First-principles data

Ca3 O1 Si1 (Imma), -1% uniaxial strain along [100]
functional: HSE06 hybrid DFT
theoretical band-gap energy: 0.59 eV
expt.: unstrained Ca3 O1 Si1 (Imma): band gap 0.87 eV (powder, diffuse reflectance)

RbTlZn2P2 (P-3m1)
functional: DFT (PBEsol)
elastic stiffness constant C33: 55.24 GPa
elastic stiffness constant C44: 19.01 GPa
polycrystalline Poisson's ratio ν (Hill average): 0.243
longitudinal wave speed cL in a polycrystal: 3.815 km s⁻¹
polycrystalline transverse sound velocity: 2.222 km s⁻¹
Debye temperature from elastic wave velocities: 254.2 K

CsCaSbCl6 (P312), +1% biaxial strain in the (0001) plane
functional: r2SCAN meta-GGA
theoretical band-gap energy: 3.86 eV

pyrochlore Bi₂Sn₂O₇, -1% uniaxial strain along [110]
functional: DFT (PBEsol)
average volume per atom: 13.6 Å^3/atom

Na2NiCrF7 (Imma), -0.5% biaxial strain in the (001) plane
functional: r2SCAN meta-GGA
maximum atom-resolved spin moment: 2.882 Bohr magnetons
E(ε) − E(0): 0.441 meV per atom
mean in-plane stress σ∥ (positive = tensile): -0.734 GPa

Co4 Ge1 Si1 (Pmn2₁)
functional: r2SCAN meta-GGA
electronic density of states near the Fermi level (within about 0.4 eV): 0.709 states/eV per atom
DOS spin polarization near EF: -40.09 %
VRH shear modulus G: 101.2 GPa
modulus of elasticity (Hill average): 262.7 GPa
maximum atom-resolved spin moment: 1.155 Bohr magnetons
polycrystalline Poisson's ratio ν (Hill average): 0.298

Sr2ZnSb2 (Cmc21)
functional: HSEsol
theoretical direct gap Eg,dir: 1.077 eV

Hf1 O8 Sn3 (Cmmm), -1.5% biaxial strain in the (100) plane
functional: DFT (PBEsol)
remark: without LO-TO splitting
top zone-centre optical mode: 789 cm⁻¹

Al1 Co1 Mn1 Ta1 (F-43m)
functional: GAM
B0: 207 GPa

Mg3 S2 Se1 (Imm2)
functional: r2SCANh
remark: doubtful: it includes the strain energy of another functional's geometry
energy relative to the ordered Cc structure: 0.250 meV per atom

S8 Ta9 (P1)
functional: r2SCAN meta-GGA
electronic density of states near the Fermi level (within about 0.4 eV): 0.388 states/eV per atom

ZrPtSe2Te2 (P-3m1)
functional: r2SCAN+rVV10
electronic density of states near the Fermi level (within about 0.2 eV): 0.198 states/eV per atom

Rb2TiWN4 (I-4), +1% biaxial strain in the (001) plane
functional: PET-OMat-S (machine-learned potential)
average volume per atom: 19.4 Å^3/atom

Ge4 N8 Si1 Sn1 (Pm)
functional: mBJ
effective mass of electrons: 0.32 m₀

Pt1 S6 Se2 Zr3 (C2/m)
functional: rev-vdW-DF2
E_form: -1.26 eV/atom

CrFe2Ni5 (I4/mmm), -3% biaxial strain in the (001) plane
functional: SevenNet-0 (machine-learned potential)
E(ε) − E(0): 11.46 meV per atom
mean in-plane stress σ∥ (positive = tensile): -6.055 GPa